{"formula": "3C-SiC", "sg": "F-43m", "case": "+1% biaxial strain in the (111) plane", "xc": "GGA-PBEsol", "lattice parameter a [Å]": 4.385, "density ρ [g/cm^3]": 3.159, "average nearest-neighbor distance ⟨d_NN⟩ [Å]": 1.890, "shortest C nearest-neighbour distance [Å]": 1.890, "maximum first-shell C–neighbour separation r_max [Å]": 1.902, "(111) out-of-plane strain [%]": -0.210, "lab value": "unstrained SiC (3C, F-43m): a = 4.36 Å (300 K); unstrained SiC (β, F-43m): density = 3.19 g/cm³ (whiskers)"}
{"formula": "orthorhombic Y3NbO7", "sg": "Cmmm", "xc": "PW91", "remark": "doubtful", "average electron effective mass [mₑ]": 0.88}
{"formula": "ScBiTi2O6", "sg": "R3", "xc": "SevenNet-l3i5 (machine-learned potential)", "elastic stiffness constant C44 [GPa]": 31.19}
{"formula": "Li2AuGe", "sg": "F-43m", "xc": "GGA-PBE", "lattice parameter a [Å]": 6.254, "density ρ [g/cm^3]": 7.696, "average nearest-neighbor distance ⟨d_NN⟩ [Å]": 2.708, "lab value": "a = 6.17 Å (diffraction)"}
{"formula": "trigonal ScInTe3", "sg": "P3m1", "xc": "r²SCAN+D3(BJ)", "m_h* (harmonic average over directions) [mₑ]": 0.655}
{"formula": "Li2ScYS4", "sg": "C2/m", "xc": "HSE", "theoretical electronic band gap [eV]": 2.68}
{"formula": "triclinic cesium strontium bromide (CsSrBr3)", "sg": "P1", "case": "pressure: 4 GPa", "xc": "PBE+D3(BJ)", "average electron effective mass [mₑ]": 0.35}
{"formula": "monoclinic InGaAlAs3", "sg": "Cm", "xc": "r²SCAN", "heat of formation [eV atom⁻¹]": -0.48}
{"formula": "CdCl2-type nickel dichloride", "case": "pressure: 3 GPa", "xc": "PBE+D3(BJ)", "lowest q = 0 optical phonon frequency ν_opt (minus sign if imaginary) [cm-1]": 181.5}
{"formula": "In2GaAl2N5", "sg": "R3m", "xc": "GGA-PBEsol", "theoretical electronic band gap [eV]": 0.72}
{"formula": "Na4RuIrO6", "sg": "C2", "case": "+1.5% uniaxial strain along [100]", "xc": "GGA-PBEsol", "largest local spin magnetic moment μ_spin [μB]": 1.498, "total energy per atom referenced to zero strain [meV atom⁻¹]": 1.147, "uniaxial stress (tension positive) [GPa]": 2.371}
{"formula": "Sb2STe2", "case": "sheet, +0.75% biaxial strain in its plane", "xc": "PBE+D2", "remark": "doubtful", "electron affinity (EA) [eV]": 4.93}
{"formula": "ZrO2", "sg": "P42/nmc", "case": "-1% uniaxial strain along [100]", "xc": "revPBE", "theoretical smallest direct gap [eV]": 4.167, "lab value": "ZrO2 (tetragonal, P42/nmc): smallest direct gap = 5.87 eV (film, nanostructure, 5 nm layers in Al2O3 nanolaminate, Al2O3 absorption subtracted, optical transmission and reflection)"}
{"formula": "cubic Laves phase ThRu2", "xc": "r²SCAN", "electronic density of states near the Fermi level (within about 0.2 eV) [states/eV per atom]": 1.185, "shear modulus (VRH average) [GPa]": 8.76, "modulus of elasticity (Hill average) [GPa]": 25.85, "elastic stiffness constant C11 [GPa]": 189.5, "elastic stiffness constant C12 [GPa]": 179.2, "elastic stiffness constant C44 [GPa]": 12.49}
{"formula": "tetragonal chromium disilicide (CrSi2)", "sg": "I4/mmm", "xc": "r²SCAN", "remark": "doubtful", "electronic density of states near the Fermi level (within about 0.2 eV) [states/eV per atom]": 0.057}
{"formula": "tetragonal Bi2TiAlO6", "sg": "I4/m", "case": "pressure: 3 GPa", "xc": "PET-OMAD-S (machine-learned potential)", "cell volume per atom [A^3/atom]": 11.2}